DFT results

Compound; Space group; System; measured; Method; Computed band gap [eV]
(110) tetragonal MnCu3Al4 surface; No. 123; 6.2 Å film; -; PBEsol+DMFT; 0.00
Ti2Se3; R-3c; (10-11) surface, 10.3 Å film; -; HSEsol; 0.37
(11-20) rhombohedral YLuO3 surface; No. 161; 8.5 Å film; -; HSE06; 4.63
(111) cubic Sc3Sn surface; No. 221; 10.3 Å film; -; PBEsol; 0.00
(110) tetragonal Sc3CoIn2 surface; No. 123; 4.5 Å film; -; HSE06; 0.00
GdAl; -; (110) film, about 8 Å thick; -; LDA; 0.00
monoclinic BiSbSSeTe; No. 12; -; -; PBE0; 0.62
rhombohedral NaF3; No. 166; -; -; HSE06; 4.47
(100) orthorhombic Zn2TaN3 surface; No. 36; 9.7 Å film; Zn2TaN3 (alloy, P63mc): band gap 2.4 eV (film, UV-Vis absorption); HISS; 4.00
(110) monoclinic Na5H4F surface; No. 12; 9.5 Å film; -; LDA; 2.73
monoclinic LaY3Hf2Zr2O14; No. 12; -; -; HSE06; 4.91
monoclinic NaAgF2; No. 12; -; -; r2SCAN; 2.44